Computed values

La2Y2O in P4/mmm | r2SCAN meta-GGA | calculated bandgap energy 0.00 eV
BiNaSrZn in F-43m, cubic | HSE06 hybrid DFT | calculated bandgap energy 0.41 eV
YGaO3 in R32 | DFT (PBEsol) | frequency of the lowest Γ-point optical mode (negative values denote imaginary frequencies) 128.3 cm^-1 | direction-averaged optical dielectric constant 4.464 | lattice thermal conductivity at room temperature, averaged over x, y and z 3.063 W/m-K | lattice thermal conductivity perpendicular to the c axis at room temperature 3.373 W/m-K | lattice thermal conductivity κ_L along c at room temperature 2.443 W/m-K | lattice thermal conductivity (κ_xx + κ_yy + κ_zz)/3 at room temperature with one isotope per element 3.064 W/m-K
YGaSi2O7 in C2 | SCAN (remark: doubtful: it includes the strain energy of another functional's geometry) | E_f -3.08 eV atom⁻¹
barium antimonate in C2/m, monoclinic | HSE06 hybrid DFT | E_f -1.83 eV atom⁻¹
ZnGa2S4 in P-42m | HSE06 hybrid DFT | mass density 3.762 g/cm³ | average nearest-neighbor distance 2.303 Å | a 5.203 Å | c lattice constant 5.431 Å | average S-site bond length (3 nearest neighbors) 2.313 Å [observed: ZnGa2S4 (phase not stated): density 3.8 g/cm³ (defect chalcopyrite structure uncertain)]
Sr4CdHgAs4 in Cm | r2SCAN meta-GGA | m_h* (harmonic average over directions) 0.253 m_0 | highest zone-center phonon frequency of the computed cell 178.0 cm^-1 | mixing enthalpy with respect to Cmc21 Sr2CdAs2 and Cmc21 Sr2HgAs2 0.022 meV atom⁻¹
Ga2Al3As5 in Cm, -0.8% uniaxial strain along [100] | r2SCAN meta-GGA | calculated bandgap energy 1.73 eV
ordered TaW0.5Mo0.5 in P4mm, tetragonal | HSEsol | V/N 16.3 Å³/atom
NbS2Se2Sn in P-6m2, hexagonal, at 1.5 GPa | r2SCAN+D3(BJ) | a 3.504 Å | c lattice constant 12.04 Å | mass density 5.625 g/cm³ | average nearest-neighbor distance 2.597 Å | shortest center-to-vertex distance in the Se coordination polyhedron 2.681 Å | distance from selenium to the furthest atom in its first coordination sphere 2.681 Å
PbGeO4 in Pnc2 | r2SCAN meta-GGA | V/N 11.4 Å³/atom
Co3InMg2 in Cmmm, orthorhombic | PET-OMat-S (machine-learned potential) | frequency of the lowest Γ-point optical mode (negative values denote imaginary frequencies) 23.76 cm^-1
Cd4SSe2Te3Zn2 in P1, triclinic, +1% biaxial strain in the (100) plane | DFT (PBEsol) | V/N 28.5 Å³/atom
Ba3OZn in Pm-3m, cubic | AM05 | frequency of the lowest Γ-point optical mode (negative values denote imaginary frequencies) 26.48 cm^-1
TiPdTe4 in P-3m1, on the lattice of PtPdTe4 | HSE06 hybrid DFT | largest local magnetic moment (spin contribution) 0.498 μB
ordered Sc0.5In0.25Al0.25N in C2/m, monoclinic | DFT (PBEsol) (remark: doubtful) | electron effective mass 0.62 m_0
Ag2MgS4Sn in I-42m, tetragonal | DFT-LDA | V/N 22.5 Å³/atom
O2PtSc2 in I4/mmm, tetragonal | r2SCAN meta-GGA | E_f -2.72 eV atom⁻¹
BaO3Sb in R-3, rhombohedral, -0.75% biaxial strain in the (11-20) plane | GW (G₀W₀@r2SCAN) | calculated minimum direct energy gap 2.950 eV [observed: unstrained BaO3Sb (breathing-distorted cubic perovskite, Fm-3m): smallest direct gap 2.54 eV (powder, 300 K, diffuse reflectance spectroscopy)]
GaPt2SbZr2 in I-42d, tetragonal | PET-OMat-S (machine-learned potential) | c44 68.68 GPa | Poisson's ratio from the Hill-averaged bulk and shear moduli 0.303 | isotropic aggregate V_P 4.648 km s⁻¹ | isotropic aggregate V_S 2.471 km s⁻¹ | Debye temperature Θ_D from the average sound velocity 298.0 K
ZrTaRu in I4mm | DFT (PBEsol) | bulk resistivity × MFP, directional mean 14.39 10⁻¹⁶ Ω m² | ρλ perpendicular to the c-axis 12.06 10⁻¹⁶ Ω m² | ρ_0 × λ (∥ c) 23.43 10⁻¹⁶ Ω m² | Poisson's ratio from the Hill-averaged bulk and shear moduli 0.298 | isotropic aggregate V_P 5.188 km s⁻¹ | isotropic aggregate V_S 2.780 km s⁻¹
AlNb5 in Cmmm, orthorhombic | vdW-DF-cx | density of states N(E) averaged over approximately E_F ± 0.2 eV 0.906 states/eV per atom
CCuNSe in P6_3mc, hexagonal | r2SCAN+D3(BJ) | calculated minimum direct energy gap 2.176 eV
AuLa2Si in Amm2, orthorhombic | DFT (PBEsol) | frequency of the lowest Γ-point optical mode (negative values denote imaginary frequencies) 77.23 cm^-1 | λ 0.856 | electronic mean free path at room temperature 1.989 nm
AlRu2Si2 in P-3m1, trigonal | DFT (PBEsol) | density of states N(E) averaged over approximately E_F ± 0.2 eV 0.606 states/eV per atom
Ag4Ni in I4/m, tetragonal | r2SCAN meta-GGA | V/N 15.8 Å³/atom
Cu2S2Se2SiZn in Fmm2, orthorhombic | HSE06 hybrid DFT | E_f -0.62 eV atom⁻¹
ordered In0.5Al0.5P0.25Sb0.75 in Pmm2, orthorhombic | r2SCAN meta-GGA | E_f -0.29 eV atom⁻¹
ordered In0.5AlGa0.5NSb in Pm, monoclinic | DFT (PBEsol) | Debye temperature Θ_D from the average sound velocity 298.3 K
MgY2ZrN4 in I-42m | MACE-MPA-0 (machine-learned potential) (remark: without LO-TO splitting) | highest-frequency Γ mode without LO–TO splitting 631 cm^-1
Fe5NiGa2 in I4/mmm, -3% biaxial strain in the (100) plane, other dimensions held | PBEsol+DMFT | largest lasting magnetic moment of any d shell in the paramagnetic regime 1.688 μB | max. instantaneous d moment 2.267 μB
ordered NiSn1.25Ge0.75 in P-43m, cubic | DFT (PBEsol) (remark: without LO-TO splitting) | highest-frequency Γ mode without LO–TO splitting 219 cm^-1